First-principles data

At the rVV10 level, cubic ScF$_3$ shows a bulk elastic modulus of 93 GPa. Experiment gives ScF3 (Pm-3m) a bulk modulus of 60 GPa (powder, high-pressure diffraction in silicone oil).
At the HSE06 level, alpha-SrSiO3 in C2/c shows an a-axis lattice constant of 12.379 Å, a c lattice constant of 10.896 Å and a unit-cell angle β of 111.66 degrees. When it is measured, a = 12.305, b = 7.129, c = 10.861 Å (single crystal, single-crystal diffraction, on the paper's own axes).
At the r2SCAN level, tetragonal Mn2B in I4/mcm shows a volume per atom of 9 A^3/atom. When it is measured, the volume is 9.29 Å³/atom (diffraction).
At the optB86b-vdW level, monoclinic Pb$_5$S$_2$I$_6$ in C2/m shows a ΔE$_f$ of -0.6 eV/atom.
According to HSE06, Lu5Si3 in P63/mcm has a ΔE$_f$ of -0.8 eV/atom.
According to LDA, tetragonal Na$_2$ZnGe$_2$Se$_6$ in I4/mcm has a ΔE$_f$ of -0.6 eV/atom.
At the revTPSS level, orthorhombic TlPbI$_3$ in Cmcm shows a computed minimum direct energy gap of 2.23 eV. Measurements on it find a band gap of 2.25 eV (single crystal).
According to PBEsol, spinel CdCr$_2$Se$_4$ in Fd-3m has a longitudinal acoustic velocity (v$_L$) of 4.35 km s⁻¹, a transverse speed of sound of 2.10 km s⁻¹ and a θ$_D$ of 251 K. When it is measured, the Debye temperature is 237 K (polycrystal, calorimetric, low-temperature heat capacity).
According to r2SCAN+D4, NiAs-type PtSn in P63/mmc has a volume per atom of 20 A^3/atom. As measured, it has a volume of 19.78 Å³/atom (diffraction).
At the r2SCAN0 level, monoclinic MoO$_2$ in P2$_1$/c shows a computed minimum direct energy gap of 1.76 eV.
According to vdW-DF2, B1 SrSe has an a-axis lattice constant of 6.408 Å. As measured, SrSe (Fm-3m) has a = 6.23 Å (cF8).
At the r2SCAN level, cesium silver indium chloride double perovskite in Fm-3m, No. 225 shows a volume per atom of 29 A^3/atom. In experiments on it, the volume is 28.68 Å³/atom (213 K, diffraction).